Calculated properties

r2SCAN+U gives K2MoF5 [P4/mmm] a volume per atom of 18.9 A^3/atom.

r²SCAN gives ScMnCo3Ni [R3m] a volume per atom of 12.9 A^3/atom.

r2SCAN+D4 predicts that Hg3O2Cl [P-1] has a volume per atom of 21.4 A^3/atom.

r2SCAN+rVV10 predicts that Sn3Ge2Br8 [R-3m] has a volume per atom of 32.7 A^3/atom.

PBE predicts that KLi2S2 [I4/mmm] has a volume per atom of 19.9 A^3/atom.

In the lab, BaCa(CO3)2 (P21) shows a volume of 13.45 Å³/atom (diffraction). PBE0 predicts that BaCa(CO3)2 [R-3c] has a volume per atom of 14.3 A^3/atom.

r²SCAN gives Na3CdNi4O8 [C2/m] a volume per atom of 10.1 A^3/atom.

r2SCAN+rVV10 predicts that KCdSb [P4/nmm] has a volume per atom of 31.4 A^3/atom.

Experiment gives KCrO2 (R-3m) a volume of 11.97 Å³/atom (diffraction). r2SCAN+U gives KCrO2 [P6_3/mmc] a volume per atom of 12.0 A^3/atom.

r²SCAN predicts that Ba3Zn2F10 [I4/mmm] (spin-restricted) has a volume per atom of 15.8 A^3/atom.

r²SCAN predicts that LiNdPb6 [P4/mmm] has a volume per atom of 28.7 A^3/atom.

As measured, MnB2 (P6/mmm) has a volume of 7.93 Å³/atom (diffraction). r²SCAN gives ReB2-type MnB2 a volume per atom of 7.7 A^3/atom.

PBE gives scheelite RbReO4 a volume per atom of 20.3 A^3/atom.

r2SCAN+rVV10 predicts that FeTa2Se6 [Cmcm] has a volume per atom of 21.1 A^3/atom.

In the lab, PbMoO4 (I41/a) shows a volume of 14.88 Å³/atom (diffraction). HSEsol predicts that wulfenite (PbMoO4) [I41/a] has a volume per atom of 14.6 A^3/atom.

Experimentally, Cr2As (P4/nmm) has a volume of 13.64 Å³/atom (diffraction). PBE predicts that Cr2As [P4/nmm] has a volume per atom of 13.4 A^3/atom.

r²SCAN predicts that Mn5Fe4Co6Si5 [I-4] has a volume per atom of 10.8 A^3/atom.

r2SCAN+U gives Li2Fe3RuO8 [P4332] a volume per atom of 10.7 A^3/atom.

r2SCAN+U predicts that MgMn19O20 [I-4] has a volume per atom of 13.2 A^3/atom.

r²SCAN predicts that CaCu3Ni4O12 [Im-3] has a volume per atom of 9.0 A^3/atom.

r²SCAN gives Y2MgRu3 [R-3m] a volume per atom of 18.7 A^3/atom.

r²SCAN gives LuRh3Pb2 [P-3m1] a volume per atom of 18.4 A^3/atom.

PBEsol predicts that TiGa [Cmcm] has a volume per atom of 15.6 A^3/atom.

r²SCAN predicts that MnFeCo [Pnma] has a volume per atom of 12.2 A^3/atom.